Computed values

When C40 TiSi2 (P6222) is calculated with r²SCAN, the shear modulus is 128 GPa and the Young modulus is 299 GPa. Experiment gives TiSi2 (Fddd) a shear modulus of 116.9 GPa (single crystal, Hill average of Nakamura's measured elastic constants) and a Young's modulus of 255.6 GPa (ceramic, 293 K, hot pressed, grain size 20-30 um). We ran r²SCAN+rVV10 on SbP8 (P-1) and found that its bulk modulus B is 32 GPa. We ran r²SCAN+rVV10 on KSm2AsS2 (#164) and found that its volume is 26.6 Å^3/atom. We ran r²SCAN+rVV10 on trigonal hafnium molybdate (#163) and found that its bulk modulus B is 35 GPa. When AlTaN2 (#194) is calculated with r²SCAN, the volume is 9.5 Å^3/atom. We ran r²SCAN+rVV10 on Ca3Zn2As2Se2 (#166) and found that its bulk modulus B is 61 GPa. We ran r²SCANh on Ag16Cd7PdGe8S32 (#1) and found that its calculated density is 4.81 g cm⁻³. When Cu3ZnInSnO6 (#182) is calculated with r²SCAN (remark: no self-trapped carrier was found), the E_ST (electron) is 0.00 eV. When the (010) surface of Cu2Mo4O13 (P-1) is calculated with the study of adsorption in HSE06+D4 (starting from r²SCAN's structures), the HSE06-D4 adsorption energy of H2O is -0.85 eV. We ran r²SCAN on the (001) face of Sr2Gd5Sb3Te4 (#139) and found that its surface energy γ is 0.31 J m⁻². We ran r²SCAN on the (31-1) face of K2CaSnO4 (#12) (remark: on (31−1), nearest to O and Sn) and found that its r2SCAN activation energy for dissociation of adsorbed H2 is 0.61 eV, its r2SCAN H2(g) dissociative chemisorption barrier is 0.52 eV and its DFT-r2SCAN transition-state energy for bond cleavage in H2 is 0.52 eV. When KNbTeO6 (P312) is calculated with r²SCAN, the calculated density is 4.13 g cm⁻³, the decomposition energy (negative if stable) is 58 meV atom⁻¹ and the atomisation energy per atom is 4.93 eV/atom. When Hf12Si13 (P2/m) is calculated with r²SCAN, the magnetic moment is 0.00 Bohr magnetons per atom. When CdGa4Sb4Se (R3m) is calculated with r²SCAN+rVV10, the calculated density is 5.59 g cm⁻³, the decomposition energy (negative if stable) is 7 meV atom⁻¹ and the atomisation energy per atom is 3.04 eV/atom. When the (0001) face of HgAl2Se2 (#187) is calculated with r²SCAN+rVV10, the surface energy γ is 0.15 J m⁻². When CuSi2N3 (Cc) is calculated with r²SCAN, the magnetic moment is 0.00 Bohr magnetons per atom.